Simulation summary

compound  space group  system  theory  remark  result  observed
orthorhombic NaYIr5Au5  Cmm2, orthorhombic  -  PET-MAD-S 1.6 (machine-learned potential)  without LO-TO splitting  maximum zone-center phonon frequency (no LO-TO splitting) 269 cm^-1  -
KBiSn2O6  Amm2  -  LDA  -  calculated VBM–CBM gap 0.55 eV  -
CdZn3S3Se  P3m1  +4.5% biaxial strain in the (0001) plane  PBEsol  without LO-TO splitting  maximum zone-center phonon frequency (no LO-TO splitting) 322 cm^-1  -
Pt2Mo-type VNi2  -  -  PBE  doubtful: it includes the strain energy of another functional's geometry  formation energy per atom -0.23 eV/atom  -
WSe3  P4/ncc  -0.5% biaxial strain in the (001) plane  HSE06@PBE  -  calculated lowest direct band-gap energy E_dir 0.805 eV  -
orthorhombic Ta2ZnPb  Pmmm, orthorhombic  -  SCAN  doubtful  average v_F 4.751 10⁵ m/s  -
GeBiSbSe4  -  2D sheet  PBEsol  -  formation energy per atom -0.25 eV/atom  -
rhombohedral Y2SbBi  R-3m, rhombohedral  -  PBEsol  -  formation energy per atom -1.08 eV/atom  -
tetragonal niobium arsenide  I41md, tetragonal  in the NbP lattice  PBE  without LO-TO splitting  maximum zone-center phonon frequency (no LO-TO splitting) 309 cm^-1  NbAs (I41md): highest zone-centre phonon = 268 cm⁻¹ (at room temperature, by Raman spectroscopy, on a single crystal)
rhombohedral ordered AlP0.2Sb0.8  R3m, rhombohedral  -  PBE+D3  doubtful: the gap is so narrow that the bands may be inverted  hole conductivity effective mass (directional harmonic mean) 0.191 m0  -
α-quartz BeF2  P3121  -  PET-MAD-S 1.6 (machine-learned potential)  -  formation energy per atom -3.52 eV/atom  formation enthalpy = -1026.8 kJ/mol, or -3.5474 eV/atom (quartz type, 298 K)
WZ indium phosphide  -  -  PBEsol  without LO-TO splitting  maximum zone-center phonon frequency (no LO-TO splitting) 329 cm^-1  InP (zinc blende, F-43m): highest zone-centre phonon = 302 cm⁻¹ (confocal micro-Raman)
Ga2Te3  Cc  -  LDA  doubtful  m_e* 0.10 m0  Ga2Te3 (α, cubic, F-43m): electron mass = 0.39 m_e
trigonal NbTiS4  P-3m1, trigonal  in the NbSnS4 lattice  r2SCAN+D3(BJ)  -  N(E) within ~0.2 eV of E_F 0.471 states/eV per atom  -
trigonal Mg6S3Te2Se  P31m, trigonal  -  revPBE+D3  doubtful  hole conductivity effective mass (directional harmonic mean) 0.574 m0  -
nickel oxide  -  2D sheet  PBE  -  minimum optical phonon frequency ω_min at the Γ point (imaginary modes negative) 237.7 cm^-1  -
antiperovskite MgCCo3  -  NM calculation  PBE  -  cell length a 3.768 angstrom; density 6.616 g/cc; avg. NN distance r_NN 2.040 angstrom  MgCCo3 (Pm-3m): a = 3.802 Å (powder X-ray diffraction)
In2SbI  -  2D sheet  PBEsol  -  m_e* 0.09 m0  -
rhombohedral TiSi3O8  R3m, rhombohedral  -  MACE-MPA-0 (machine-learned potential)  -  formation energy per atom -2.98 eV/atom  -
TaVMo2Se8  -  2D sheet  HSE03  -  maximum local spin moment 1.316 μB  -
cubic W3Al  Pm-3n, cubic  -  PBE  -  bulk modulus B_0 253 GPa  -
RuNi3  Pmmn  -  TPSS  -  N(E) within ~0.2 eV of E_F 1.733 states/eV per atom  -
geikielite (magnesium titanate)  -  -  LDA  doubtful  hole conductivity effective mass (directional harmonic mean) 2.168 m0  -
CaMgAsBr  Pmm2  -  SevenNet-0 (machine-learned potential)  -  formation energy per atom -1.09 eV/atom  -